Band gap, by material and method

AlB2-type ScB2. Calculations give 0.00 eV with GW (G0W0 from PBE), 0.00 eV with LDA, 0.00 eV with HSE06, 0.00 eV with PBEsol and 0.00 eV with PBE. In the lab it is 0 eV (a metal, no gap).

Ag3Ge5P6 (I-43m). Calculations give 0.93 eV with HSE06, 0.82 eV with an optimally tuned hybrid with spin-orbit coupling, 0.84 eV with DD-RSH-CAM with spin-orbit coupling, 0.90 eV with DD-r2SCANH with spin-orbit coupling and 0.68 eV with r2SCAN. Experiment gives 0.76 eV (single crystal, p-type).

KSb (P21/c). Calculations give 0.66 eV with PBE, 1.83 eV with PBE0, 0.68 eV with PBEsol, 0.71 eV with LDA and 0.93 eV with r2SCAN. Experiment gives 0.9 eV.

vacancy-ordered double perovskite Rb2TeCl6 (Fm-3m). Calculations give 2.77 eV with r2SCAN, 2.46 eV with PBEsol, 4.23 eV with r2SCAN0, 3.17 eV with HSE06 and 4.06 eV with GW (G0W0 from PBEsol). Experiment gives 2.38 eV (optical gap, 300 K, diffuse reflectance).